DFT results

rhombohedral Li2PtPdZn4 (R-3m), -3% uniaxial deformation along [11-20] | MACE-MPA-0 (machine-learned potential) | average volume per atom 14.3 Å3/atom
orthorhombic SrCuO2, -1% isotropic strain within the (001) plane | PBE | average volume per atom 14.5 Å3/atom
GeSi3 (Cm), +2% uniaxial strain along [001] | Tersoff (force field) | average volume per atom 22.9 Å3/atom
rhombohedral CdHg4S5 (R3m) | PBEsol | average volume per atom 25.2 Å3/atom
VBrCl (Cm), -1% uniaxial strain along [100] | PBE+D3(BJ) | average volume per atom 22.1 Å3/atom
hexagonal TaTiN2 (P-6) | PET-OMat-S (machine-learned potential) | average volume per atom 11.1 Å3/atom
monoclinic W2Mo2Se7Te (Pm) | GFN1-xTB (tight binding) | average volume per atom 19.4 Å3/atom
trigonal Cd5ZnS5Se (P31m) | Stillinger-Weber (force field) | average volume per atom 24.4 Å3/atom
orthorhombic HfZrTi2O8 (Pmm2) | r2SCAN+D3(BJ)-ATM | average volume per atom 12.7 Å3/atom
orthorhombic TiW (Cmmm), -3% uniaxial deformation along [010] | PET-MAD-S 1.6 (machine-learned potential) | average volume per atom 16.0 Å3/atom
tetragonal Mn6PtNiN2 (P4/mmm), +2.4% isotropic strain within the (001) plane | PET-OMat-S (machine-learned potential) | average volume per atom 12.2 Å3/atom
Pb2TeS (R-3m) | PBEsol | average volume per atom 29.2 Å3/atom
zinc-blende beryllium sulfide (F-43m) | PBEsol | average volume per atom 14.2 Å3/atom
trigonal Cs4Au6S5 (P31m) | r2SCAN | average volume per atom 33.4 Å3/atom [measured: volume = 32.04 Å³/atom (diffraction)]
HfMg (Cmcm) | PET-OMAD-S (machine-learned potential) | average volume per atom 21.5 Å3/atom
rhombohedral BeMg3Hg3Te7 (R3m) | LDA | average volume per atom 31.4 Å3/atom
B2 AgMg | PBEsol | average volume per atom 17.8 Å3/atom [measured: volume = 16.85 Å³/atom (diffraction)]
hexagonal In2GaAlO6 (P-6m2), -1.5% isotropic strain within the (0001) plane | PET-OMat-S (machine-learned potential) | average volume per atom 11.4 Å3/atom
rhombohedral Al3Ni2 (R-3m), +2% uniaxial deformation along [0001] | PBE | average volume per atom 13.8 Å3/atom
orthorhombic PbSnPF (Amm2) | PET-MAD-S 1.6 (machine-learned potential) (remark: doubtful: it relaxed to a cell whose proportions differ from the given one's by over 8%) | average volume per atom 23.8 Å3/atom
rhombohedral LiF2H (R-3m) | SCAN | average volume per atom 8.1 Å3/atom
monoclinic GeSi5N8 (Pm) | LDA | average volume per atom 10.6 Å3/atom
monoclinic InGaO3 (C2/m), -1.5% uniaxial deformation along [010] | PBEsol | average volume per atom 12.3 Å3/atom [measured: unstrained InGaO3 (P63/mmc): volume = 11.42 Å³/atom (diffraction)]
cubic perovskite CsHgF3, +1% isotropic strain within the (001) plane | PBE+D3(BJ) | average volume per atom 19.6 Å3/atom [measured: unstrained CsHgF3 (Pm-3m): volume = 19.09 Å³/atom (diffraction)]